First-principles data

Al4As3P (P-43m, #215); DFT (PBEsol) (remark: doubtful); ⟨ε∞⟩ 9.215; direction-averaged n(0) 3.036
Al3InSb4 (P-43m, #215); DFT (PBE) (remark: doubtful); ⟨ε∞⟩ 14.08; direction-averaged n(0) 3.752
CuAg3Br4 (P-43m, #215); r2SCAN+D4 (remark: doubtful); ⟨ε∞⟩ 4.506; direction-averaged n(0) 2.123
Sc4InN5 (R-3m, #166); DFT-LDA (remark: doubtful); ⟨ε∞⟩ 10.86; direction-averaged n(0) 3.295
ScPb2NbO6 (Amm2); DFT (PBE); ⟨ε∞⟩ 5.999
bismuth pentafluoride (I4/m, #87); PBE+D3(BJ); ⟨ε∞⟩ 2.679; direction-averaged n(0) 1.637
SnSi2C3 (Cmc21); DFT (PBEsol); ⟨ε∞⟩ 8.238
SiC2N4 (Pn-3m, #224); DFT (PBE); ⟨ε∞⟩ 2.590; direction-averaged n(0) 1.609; linear birefringence (e-ray index minus o-ray index) 0.000
BaPbTi2O6 (R3m, #160); DFT (PBEsol); ⟨ε∞⟩ 6.889; direction-averaged n(0) 2.625; linear birefringence (e-ray index minus o-ray index) -0.127
AlInO3 (R32, #155); DFT (PBEsol); ⟨ε∞⟩ 4.129; direction-averaged n(0) 2.032; linear birefringence (e-ray index minus o-ray index) -0.077
germanium nitride (I-43d, #220); DFT (PBEsol); ⟨ε∞⟩ 5.753; direction-averaged n(0) 2.398; linear birefringence (e-ray index minus o-ray index) 0.000 [measured: Ge3N4 (Fd-3m): refractive index = 2.4 (Brillouin scattering combined with laser ultrasonics)]
Cu2InAlO4 (C2/m, #12); DFT (PBEsol) (remark: doubtful); ⟨ε∞⟩ 5.486; direction-averaged n(0) 2.342
rhombohedral sodium niobate (R3c, #161); DFT (PBEsol); ⟨ε∞⟩ 5.422; direction-averaged n(0) 2.329; linear birefringence (e-ray index minus o-ray index) -0.065
Ga2Al2SbAs3 (Fmm2, #42); DFT (PBEsol) (remark: doubtful); ⟨ε∞⟩ 13.62
AlGaF6 (R-3, #148); DFT (PBE); ⟨ε∞⟩ 2.106; direction-averaged n(0) 1.451; linear birefringence (e-ray index minus o-ray index) 0.003
Cs5KCl6 (C2/m, #12); DFT-LDA; ⟨ε∞⟩ 3.104; direction-averaged n(0) 1.762
K4Ag2SbAs (Amm2); DFT (PBE) (remark: doubtful); ⟨ε∞⟩ 7.132; direction-averaged n(0) 2.671
Y2ScAlN4 (Cm, #8); r2SCAN meta-GGA; ⟨ε∞⟩ 5.844; direction-averaged n(0) 2.417
zinc telluride (F-43m, #216); r2SCAN meta-GGA; ⟨ε∞⟩ 7.850 [measured: electronic permittivity = 7.3 (zincblende)]
Cs3KSe6 (Cm, #8); DFT (PBE) (remark: doubtful); ⟨ε∞⟩ 5.140; direction-averaged n(0) 2.267
SbAsTa2O8 (P1, #1); DFT (PBEsol); ⟨ε∞⟩ 5.755; direction-averaged n(0) 2.399
Al2PAs (Pmn2_1, #31); DFT (PBEsol) (remark: doubtful); ⟨ε∞⟩ 8.941
PbCdTe2 (R3m, #160); PBE+D3(BJ) (remark: doubtful); ⟨ε∞⟩ 11.90; direction-averaged n(0) 3.449
chalcopyrite CuAlS2 (I-42d); DFT (PBEsol); ⟨ε∞⟩ 6.826; direction-averaged n(0) 2.613 [measured: refractive index = 2.4 (chalcopyrite)]